First-principles data

Hf₃GeB₄ (P6̄m2, No. 187) by r²SCAN => bulk modulus 205 GPa
Sr₃Gd(BO₃)₃ (R3̄, No. 148) by HSE => calculated least direct gap 5.96 eV, density 4.60 g/cm³, energy above competing phases 16 meV/atom
rhodium aluminide (Pnma, No. 62) by r²SCAN => density 7.50 g/cm³, energy above competing phases 396 meV/atom, cohesive energy 5.29 eV/atom, states at Fermi level 0.35 per eV per atom [expt.: RhAl (Pm-3m): density 8.1 g/cm³ (X-ray)]
ordered LiMg₀.₇₅Zn₂.₂₅InS₅ (P1, No. 1), (011̄) slab by r2SCAN+rVV10 (remark: may be polar) => surface energy 0.80 J/m²
RbSc₂HfTi₂N₆ (P3̄m1, No. 164), (0001) slab by r²SCAN => work function 2.52 eV
InClF₂ (C222₁, No. 20) by HSE => calculated band gap 4.17 eV
uranium oxytetrafluoride (Cmc2₁, No. 36) by HSE06+D3 => volume 17.0 Å³ per atom [expt.: UOF4 (R3m): volume 15.56 Å³/atom (diffraction)]
Ti₄C₃F (P6₃/mmc, No. 194) by r²SCAN => net moment 0.00 μB per atom